evGW0 run on tetragonal cadmium telluromolybdate [#113], lattice parameters and atomic positions from r2SCAN+rVV10 finished: computed minimum direct band gap = 5.33 eV; vs measured: band gap 3.59 eV (tetragonal)
r2SCANh run on cubic LaFe4Sb12 [#204] finished: incompressibility = 64 GPa; vs measured: bulk modulus 89 GPa (skutterudite, 298 K, 99% dense)
B3LYP run on BaNd2ZnO5 [I4/mcm] finished: a = 6.847 Å, unit-cell parameter c = 11.690 Å; vs measured: a = 6.747, c = 11.537 Å
r2SCAN0 run on orthorhombic Ba3Gd2P4S16 [#60] (remark: in its own antiferromagnetic order) finished: magnetic moment = 0.00 μB/atom
RPBE run on orthorhombic bismuth sulphide (remark: it relaxed far from the starting structure; from a calculation that gave no moduli) finished: elastic constant C11 = 2.3 GPa, elastic constant C12 = 1.2 GPa, elastic constant C13 = 4.1 GPa, elastic constant C33 = 18.8 GPa, elastic constant C44 = 16.8 GPa, elastic constant C66 = -1.1 GPa
PBE0 run on hexagonal niobium disilicide finished: ΔEf = -0.64 eV/atom; vs measured: formation enthalpy -32.1 kcal/mol (298 K)
HSE06 with spin-orbit coupling run on Cs2CdGe3S8 [P212121], on the r2SCAN+rVV10 structure finished: computed E_gap = 3.41 eV; vs measured: band gap 3.38 eV (orthorhombic)
HSE06 run on ferruccite (sodium borofluoride) [#63] finished: average volume per atom = 12.3 Å³/atom; vs measured: volume 12.11 Å³/atom (diffraction)
r2SCAN run on tetragonal SCOC [#139] finished: a = 3.959 Å, unit-cell parameter c = 15.792 Å; vs measured: a = 3.975, c = 15.618 Å (diffraction)
HSE06+D3 run on type-I clathrate Ba4Au3Ge20 finished: a = 10.680 Å; vs measured: a = 10.799 Å (diffraction)
HSE06 with spin-orbit coupling run on monoclinic BiVO2(SeO3)2 [#14], geometry optimized with r2SCAN finished: computed E_gap = 3.44 eV
OFR2 run on zinc-blende AlAs [F-43m] finished: νTO(Γ) = 356 cm-1; vs measured: zone-centre TO phonon 361 cm⁻¹
SCAN run on tetragonal stannic fluoride [#139] finished: average volume per atom = 12.9 Å³/atom; vs measured: volume 13.01 Å³/atom (diffraction)
PBEsol run on rocksalt rubidium fluoride finished: high-frequency relative permittivity = 2.15; vs measured: electronic permittivity 1.93 (NaCl structure, 290 K)
RPA run on monoclinic tungsten(IV) oxide, geometry optimized with r2SCAN finished: cohesive energy per atom = 6.44 eV/atom; vs measured: cohesive energy 6.63 eV per atom (atomization enthalpy at 298 K, from measured heats, thermochemical cycle)
evGW0 run on cubic CsPbCl3 [Pm-3m], on the r2SCAN+rVV10 structure finished: computed minimum direct band gap = 3.98 eV
r2SCAN+D3 run on cubic LaTi2Al20 [#227] finished: magnetic moment = 0.00 μB/atom
LAK run on A15 Cr3Ga [#223] finished: average volume per atom = 15.1 Å³/atom; vs measured: volume 12.58 Å³/atom (diffraction)
r2SCAN run on tetragonal LaAuSb2 [#129] finished: ΔEf = -0.87 eV/atom
revPBE run on orthorhombic SrSn2Se4 [#43] (remark: it relaxed far from the starting structure) finished: ΔEf = -0.81 eV/atom
PBE run on calomel (mercury monochloride) (remark: without LO-TO splitting) finished: ω_max(Γ) = 273 cm-1; vs measured: highest zone-centre phonon 270 cm⁻¹ (A1g symmetric Hg-Cl stretch, Raman)
evGW0 run on MgIn2S4 [Imma], on the r2SCAN structure finished: computed minimum direct band gap = 2.42 eV
r2SCAN+rVV10, corrected for spin-orbit coupling run on monoclinic Ag2MoI4O14 [#15] finished: computed E_gap = 2.01 eV
vdW-DF3-opt2 run on demicheleite-(Br) (bismuth thiobromide) [#62] finished: average volume per atom = 27.1 Å³/atom; vs measured: volume 26.00 Å³/atom (diffraction)